SrLa2In (space group Fm-3m); PET-MAD-S 1.6 (machine-learned potential); volume per atom: 33 Å³/atom
TaZrTe3S (space group Pm); PBE+D3(BJ); volume per atom: 25 Å³/atom
Zn4S3Te (space group Amm2); r2SCAN meta-GGA; volume per atom: 22 Å³/atom
Cu8O2SeS (space group F-43m); DFT (PBEsol); volume per atom: 16 Å³/atom
BaFe2S3 (space group Cmcm); SevenNet-l3i5 (machine-learned potential); volume per atom: 20 Å³/atom; vs experiment: volume 21.70 Å³/atom (diffraction)
CsSnIBr2 perovskite (space group P4/mmm); PET-OMat-S (machine-learned potential); volume per atom: 44 Å³/atom
AlIn3N4 (space group P-43m); PET-OMat-S (machine-learned potential); volume per atom: 15 Å³/atom
ZrGeO4 (space group Pmn21); MACE-MPA-0 (machine-learned potential); volume per atom: 19 Å³/atom; vs experiment: ZrGeO4 (I41/a): volume 10.41 Å³/atom (diffraction)
SnGe2Si7 (space group P1); MACE-MPA-0 (machine-learned potential); volume per atom: 22 Å³/atom
PbRuO4 (space group P-421m); MACE-MPA-0 (machine-learned potential); volume per atom: 13 Å³/atom
GeO2 (space group P6322); MACE-MPA-0 (machine-learned potential); volume per atom: 18 Å³/atom; vs experiment: GeO2 (P42/mnm): volume 9.20 Å³/atom (diffraction)
cubic CsSnCl3 (space group Pm-3m); r2SCAN meta-GGA; volume per atom: 35 Å³/atom; vs experiment: volume 33.35 Å³/atom (diffraction)